monoclinic PtRhSr4 in C2/c, no. 15
functional: r2SCAN meta-GGA
shortest interatomic contact: 3.036 Å

hexagonal NaRb2P in P63/mmc, no. 194, V(Rb)⁰, 32-atom supercell, referenced to the pure elements
functional: PET-OMat-S (machine-learned potential)
formation energy: 0.52 eV

CdZn3S4 in R3m, (11-20) surface, 9.6 Å film
functional: r2SCAN meta-GGA
ionization potential (IP): 6.31 eV

orthorhombic Sn2Au3Mg8(010) slab in Cmmm, no. 65, 20.5-Å-thick slab
functional: r2SCAN meta-GGA
surface formation energy: 0.86 J m-2

L12 TiCo3 in Pm-3m
functional: r2SCAN meta-GGA
remark: doubtful
N(E) within ~0.4 eV of EF: 0.747 states/eV per atom
spin polarization near the Fermi level: -89.71 %
largest local magnetic moment (spin contribution): 1.296 Bohr magnetons

RbNa4I5 in C2/m, (010) surface, 6.9 Å film
functional: r2SCAN meta-GGA
CBM depth below vacuum: 1.85 eV

monoclinic BaH4O2Br2(001) slab in C2/c, no. 15, 11.4-Å-thick slab
functional: HSE12s
remark: doubtful: it includes the strain energy of another functional's geometry
surface formation energy: 0.16 J m-2

M-YTaO4 in C2/c
functional: r2SCAN meta-GGA
calculated band gap Eg: 4.59 eV
measured: band gap = 5.0 eV (transmittance)

hexagonal Ti3Zr3GeSi2 in P-62m, no. 189
functional: HSE06 hybrid DFT
N(E) within ~0.2 eV of EF: 0.439 states/eV per atom

monoclinic NbRb2Br2I4 in C2/m, no. 12
functional: GGA-PBEsol
volume per atom: 36.8 A^3/atom

cubic Al12V in Im-3, no. 204
functional: r2SCAN-L
N(E) within ~0.4 eV of EF: 0.522 states/eV per atom

tetragonal Pd6YLa in P4/mmm, no. 123, V(Pd)⁰ (next to 8 Pd and 4 Y), 32-atom supercell, referenced to the pure elements
functional: GGA-PBEsol
remark: doubtful
formation energy: 1.81 eV

monoclinic MoWTi2C4(010) slab in C2/m, no. 12, 6.1-Å-thick slab
functional: GGA-PBEsol
N(E) within ~0.2 eV of EF: 0.481 states/eV per atom

monoclinic NiPt2Pd3Ge3 in Pm, no. 6, Zn(Pt) (4-fold site), substitution level 1/8
functional: MACE-MPA-0 (machine-learned potential)
energy of substitution: 0.91 eV

trigonal SnPtCa in P31m, no. 157, Zn(Sn), substitution level 1/9
functional: HSE03
N(E) within ~0.4 eV of EF: 0.383 states/eV per atom

orthorhombic Au5Rb7O2 in Immm, no. 71
functional: HSE06 hybrid DFT
remark: doubtful: the result may owe much to the strain of another method's geometry
calculated maximum gap around the Fermi energy: 0.271 eV
calculated HOMO-LUMO energy gap ΔEHL: 0.271 eV

cubic NbFr2Br6 in Fm-3m, no. 225
functional: GGA-PBEsol
compression modulus: 11 GPa

TlRuOCl4, Te(Cl) in a sheet, substitution level 1/16
functional: optPBE-vdW
remark: doubtful
vacuum work function: 6.43 eV

monoclinic Pt7Co5 in Cm, no. 8, H(i)⁰, 36-atom cell, Pt-rich growth conditions
functional: HSE06 hybrid DFT
remark: doubtful: it includes the strain energy of another functional's geometry
formation energy: 0.13 eV

orthorhombic ZnCa2SrN in Pmmm, no. 47, O(N), substitution level 1/6
functional: GGA-PBEsol
energy of substitution: -3.89 eV

tetragonal Al5Pd4Co(110) slab in P4/mmm, no. 123, 6.3-Å-thick slab
functional: HISS
net magnetization: 0.15 μB/atom

La2Cu3PtGe4 in P-4m2, neutral Ge-on-Cu antisite (4-fold site), 30-atom cell, from the pure elements
functional: HSE06 hybrid DFT
remark: doubtful: it includes the strain energy of another functional's geometry
formation energy: 0.27 eV

Mo2Ir3Rh3 in P-6m2
functional: r2SCAN+rVV10
N(E) within ~0.4 eV of EF: 0.699 states/eV per atom

orthorhombic Bi3Sr8SbO2 in Amm2, no. 38
functional: GGA-PBEsol
volume per atom: 30.7 A^3/atom

monoclinic Nb2O5 in C2/m, no. 12
functional: HSE06 hybrid DFT
mass density: 3.573 g/cc
mean distance to the closest neighbouring atom: 1.843 Å
lattice constant a: 8.447 Å
b lattice parameter: 6.668 Å
length of lattice vector c: 5.717 Å
conventional unit cell angle β: 129.9 deg
measured: Nb2O5 (phase not stated): density = 4.47 g/cm³ (given as specific gravity)

tetragonal Ti2Y2O5S2(101) slab in I4/mmm, no. 139, 11.1-Å-thick slab
functional: HISS
ionization potential (IP): 5.69 eV

In4Ga4As7Sb in Pm, Pb substituting for In (site 4 of 4), 1 in 8
functional: DFT-LDA
remark: doubtful: it includes the strain energy of another functional's geometry
energy of substitution: 1.08 eV

Y3IrPdAgIn3 in P3, neutral Ir interstitial, 27-atom cell
functional: r2SCAN meta-GGA
maximum host-atom displacement: 0.686 Å

orthorhombic V2Mg3O8 in Cmce, no. 64, Hf(V), substitution level 1/4
functional: r2SCAN+D3(BJ)
total spin magnetic moment of the cell: 1 Bohr magnetons
largest local magnetic moment (spin contribution): 0.333 Bohr magnetons

Zr4AlGe7 in C2, neutral Al vacancy, 48-atom cell
functional: HSE12s
N(E) within ~0.4 eV of EF: 0.246 states/eV per atom

orthorhombic Ni2PdB in Cmcm, no. 63
functional: r2SCAN-L
N(E) within ~0.2 eV of EF: 0.619 states/eV per atom

alpha-Gd2NCl3, V(N)⁰, 24 atoms/cell
functional: GGA-PBEsol
mean outward relaxation of the nearest neighbours around the defect: 0.114 Å
maximum host-atom displacement: 0.237 Å